Simulation summary

MACE-MPA-0 (machine-learned potential) gives SrCaN4 (C2) (-1% uniaxial strain along [010]) a cell volume per atom of 15.3 Å³/atom.

WC gives MgTe6Zn5 (P-31m) (remark: doubtful: it includes the strain energy of another functional's geometry) a formation energy per atom of -0.23 eV/atom.

vdW-DF3-opt1 gives F2INa (P6_3/mmc) (remark: doubtful: the gap is so narrow that the bands may be inverted) an average electron effective mass of 0.69 m0.

WC gives BInSb2 (P-4m2) (under uniaxial strain of -0.8% in the [001] direction) an electronic DOS in a window of about ±0.2 eV centered on the Fermi energy of 0.129 states/eV per atom.

DFT (PBEsol) gives Cd2PbS2Te (Imm2) (remark: doubtful: it relaxed to a cell whose proportions differ from the given one's by over 8%) a Debye temperature ΘD from the average sound velocity of 145.8 K.

LAK predicts that Au2KTe2Tl (C2/m) has an electronic DOS in a window of about ±0.4 eV centered on the Fermi energy of 0.053 states/eV per atom.

DFT (r2SCAN) predicts that magnesium pyrovanadate (Mg2V2O7) (C2/m) (-1.5% (100) biaxial strain) has a largest Mg–ligand distance in the first coordination shell of 2.194 Å and an out-of-plane strain normal to (100) of 1.815 %.

DFT (r2SCAN) gives GaMnPtRh (F-43m) a magnetic moment per atom of 1.24 Bohr magnetons per atom.

DFT (LDA) predicts that LaLu3O6 (R3) (remark: doubtful: it includes the strain energy of another functional's geometry) has a formation energy per atom of -3.79 eV/atom.

In experiments on SrO (Fm-3m), the highest zone-centre phonon is 224 cm⁻¹. r²SCAN+D3(BJ) gives strontium oxide (SrO) (P6_3/mmc) (wurtzite-type initial configuration) (remark: without LO-TO splitting) a highest-frequency Γ mode without LO–TO splitting of 325 cm^-1.

DFT (r2SCAN) gives F6K2NaZn (I4/m) (remark: doubtful) an elastic constant C44 of 19.14 GPa, a Poisson's ratio νH in the Hill approximation of 0.302, a longitudinal acoustic velocity (polycrystalline average) of 4.935 km s⁻¹, a speed of sound (shear waves, polycrystal) of 2.629 km s⁻¹ and a Debye temperature ΘD from the average sound velocity of 362.3 K.

DFT (PBEsol) predicts that MgRh2NiC (P4/mmm) has a formation energy per atom of -0.27 eV/atom.